Calculated properties

Ru3Co (space group Pmm2) (on the lattice of Ru3Ir) was studied in vdW-DF2, where its DOS within ~0.2 eV of EF equals 1.357 states/eV per atom, its spin polarization near the Fermi level equals -0.15 % and its maximum spin magnetic moment on a single atom equals 1.272 μB.
Within WC, C14 HfCr2 is found to have a formation energy from the elements of -0.1 eV atom⁻¹.
Within GGA-PBEsol, AlB2-type TiB2 (space group P6/mmm) is found to have a C33 of 474.5 GPa, a C44 of 275.7 GPa, a ν (Hill average) of 0.119, a polycrystalline longitudinal sound velocity of 11.68 km/s, a vt (polycrystal) of 7.681 km/s and a Debye characteristic temperature from elastic data of 1233 K. When it is measured, the C33 is 458.1 GPa (single crystal, 300 K), the C44 is 262.6 GPa (single crystal, 300 K), the Poisson's ratio is 0.11 (AlB2 type), the longitudinal speed of sound is 10930 m/s (ceramic, about 1% porous, ultrasonic), the transverse speed of sound is 7.31 km/s (typical polycrystalline ceramic, density 4.48 g/cm3) and the Debye temperature is 1024 K.
Within GGA-PBE, CsVBr3 (space group P63/mmc) (+4.5% biaxial strain in the (10-10) plane, other dimensions held) (remark: not the ground state) is found to have a net magnetization of 0.6 μB per atom.
Within GGA-PBE, a sheet of BiSbS3 (constrained to the BiSbSe3 lattice) (remark: doubtful) is found to have an electron affinity χ of 5.7 eV.
Pb3ZrNb2O9 (space group P4/mmm) ((001) plane strained biaxially by +2%, remaining dimensions unchanged) was studied in r²SCAN, where its DOS within ~0.4 eV of EF equals 0.310 states/eV per atom and its average in-plane stress (σxx + σyy)/2 (tensile > 0) equals 7.951 GPa.
wurtzite ZnS (space group P63mc) (biaxially strained by -1% in the (0001) plane) was studied in r²SCAN, where its E(ε) − E(0) equals 2.236 meV per atom and its average in-plane stress (σxx + σyy)/2 (tensile > 0) equals -1.696 GPa.
Within rev-vdW-DF2, NbMo2ReS8 (space group P3m1) is found to have a lattice parameter a of 3.221 Å, a c of 24.13 Å, a D_calc of 5.572 g/cm^3, a ⟨dNN⟩ of 2.423 Å, a d_min(Re–first shell) of 2.391 Å and a first-shell Re bond distance (max.) of 2.403 Å.
Within GGA-PBE, WMoTe4 (space group P-6m2) is found to have an electron effective mass m* of 0.46 m₀.
Li3Zn (space group I4/mmm) was studied in PET-MAD-S 1.6 (machine-learned potential) (remark: without LO-TO splitting), where its highest Γ-point phonon frequency equals 383 cm^-1.
ZrCrN2 (space group P-6m2) was studied in GGA-PBE, where its mean Fermi speed equals 1.621 10⁵ m/s.
Within PET-OMAD-S+D3(BJ) (machine-learned potential), InGaAl2N4 (space group Cm) (biaxially strained by -0.8% in the (001) plane) is found to have a V/N of 12 Å³ per atom.
Within PBE+D3(BJ), Bi2SSeTe (space group R3m) ((0001) plane strained biaxially by +1%, remaining dimensions unchanged) is found to have a ⟨dNN⟩ of 2.960 Å, a d_min(S–first shell) of 2.980 Å and a first-shell S bond distance (max.) of 3.016 Å.
Hf2WVO8 (space group Cmmm) (biaxially strained by +2% in the (100) plane) was studied in r²SCAN, where its theoretical energy gap equals 0.0 eV.
Within MACE-MPA-0 (machine-learned potential), Zr2TiN3 (space group P-3m1) (biaxially strained by -0.5% in the (0001) plane) is found to have a V/N of 11 Å³ per atom.
Within GGA-PBEsol, Ba2SrZr3O9 (space group P4/mmm) is found to have a D_calc of 5.947 g/cm^3, a ⟨dNN⟩ of 2.250 Å, a lattice parameter a of 4.172 Å, a c of 12.51 Å and a ⟨d⟩ from the Zr site to its 6 NNs of 2.086 Å.